First-principles data

At the HSE06 level, C15 LaCo2 (remark: without LO-TO splitting) shows a highest optical phonon frequency at Γ of 223 cm^-1. According to HISS, the barium lanthanum oxide BaLa2O2 in I4/mmm, no. 139 has a bulk modulus B_0 of 29 GPa. At the MVS level, intermetallic W3V in Cmcm, no. 63 (on the lattice of Nb3V) shows a density of states N(E) averaged over approximately E_F ± 0.2 eV of 0.400 states/eV per atom. According to HSE06+D3(BJ), SbS2 in C2/m (remark: without LO-TO splitting) has a highest optical phonon frequency at Γ of 516 cm^-1. According to r2SCAN, intermetallic Ba2Zn3 in P-3m1, no. 164 has an E_f of -0.2 eV atom⁻¹. According to r2SCAN, germanium diselenide in Pa-3, no. 205 (on the lattice of PbSe2) has an average nearest-neighbor distance of 2.622 Å and an average of the 6 shortest interatomic distances from the Ge site of 3.082 Å. According to MACE-MPA-0 (machine-learned potential), In3AlSb2As2 in R3m (+1.2% biaxial strain in the (0001) plane) has a volume per atom of 32 Å³/atom. According to PET-OMat-S+D3(BJ) (machine-learned potential), the lithium barium telluride Li2BaTe2 in P-3m1, no. 164 has a volume per atom of 30 Å³/atom. Experiment gives CrO2 (P42/mnm) a saturation moment per atom of 0.677 μB (extrapolated to 0 K). At the r2SCAN level, rutile chromium dioxide (remark: not the ground state) shows a magnetic moment of 0.0 Bohr magnetons per atom. According to LAK, intermetallic YNi2In in P63/mmc, no. 194 has a density of states N(E) averaged over approximately E_F ± 0.2 eV of 0.689 states/eV per atom. When GaSe (P-6m2) is measured, the volume is 24.14 Å³/atom (diffraction). According to r²SCAN+D3(BJ), gallium(II) selenide in P63/mmc, no. 194 has a volume per atom of 24 Å³/atom. According to MS-PBEl, KYLuF7 in Amm2 (remark: doubtful: the cell and its end members may not have kept one structure) has an E_mix (ref. KY2F7 and KLu2F7, both Cmmm) of 0.905 meV per atom. According to vdW-DF2, WSi2C3 in Imm2, no. 44 has a lowest ω_opt(Γ) (< 0 if imaginary) of 174.8 cm^-1. At the r²SCAN+rVV10+SOC level, nickel perrhenate in P-3m1, no. 164 (+3% biaxial strain in the (0001) plane) shows a theoretical band gap of 2.8 eV. At the HSE06 level, intermetallic Zr2TaIr in P42/mmc, no. 131 shows a volume per atom of 19 Å³/atom. According to HSE06, the silver iridium sulfide AgIrS2 in P-3m1, no. 164 has an electron band mass of 0.29 m_e.